Calculated properties

crystal	space group	case	theory	result	measured
IrN2	P21/c	-1.5% biaxial strain in the (100) plane	HSE06	theoretical minimum direct energy gap 1.812 eV; average in-plane normal stress (+ tensile, − compressive) -16.27 GPa	-
C₂₀H₁₇ClN₂O₄	P1	at a pressure of 8 GPa	PBEsol0	theoretical minimum direct energy gap 4.629 eV	-
AlY₃La₄O₁₂	P-1	+2.4% biaxial strain in (100), no Poisson relaxation	GW (G0W0@HSE06)	theoretical minimum direct energy gap 6.527 eV	-
Co2WSi3	P-4m2	-	HSE06	theoretical minimum direct energy gap 0.897 eV	-
C₁₄H₁₂N₂S₄	P-1	at a pressure of 4 GPa	HISS	theoretical minimum direct energy gap 1.975 eV	-
Sn₂TiS₄Se₂	P-3m1	-	rev-vdW-DF2	theoretical minimum direct energy gap 0.278 eV	-
Cs₄Au₂PBi	Amm2	-	DD-RSH-CAM	theoretical minimum direct energy gap 1.675 eV; median of the optical transition energies 3.823 eV	-
CuInBaTe₂Se	Cmc2₁	-	HSE06	theoretical minimum direct energy gap 0.286 eV	-
Ti₃La₄O₁₂	R-3	+1.6% biaxial strain in (0001), no Poisson relaxation	HSE06	theoretical minimum direct energy gap 4.444 eV	unstrained Ti3La4O12 (R-3): band gap = 3.95 eV (powder, diffuse reflectance onset)
Li2SnF6	R3	-	HSE06	theoretical minimum direct energy gap 7.954 eV	-
ZnLiAgGeTe₄	I-4	-	HSE06	theoretical minimum direct energy gap 0.896 eV	-
ordered In₀.₄Al₀.₆N	C2/m	+2% biaxial strain in (001), no Poisson relaxation	HSE06	theoretical minimum direct energy gap 3.229 eV	-
SrBaNa₂B₂O₆	Cm	+2% biaxial strain in (100), no Poisson relaxation	PBEsol	theoretical minimum direct energy gap 3.601 eV	-
TaCs₂OBr₅	I4mm	at a pressure of 4.5 GPa	ωB97X	theoretical minimum direct energy gap 7.574 eV	-
ZrHgCu₂S₂Te₂	C2	-1.5% axial strain in the [001] direction	HSE06	theoretical minimum direct energy gap 1.161 eV; strain energy per atom 0.270 meV atom⁻¹; σ (uniaxial, tension positive) -0.411 GPa	-
C14H14B2N2O12Pt	P-1	at 4.5 GPa	DSH	theoretical minimum direct energy gap 4.585 eV	-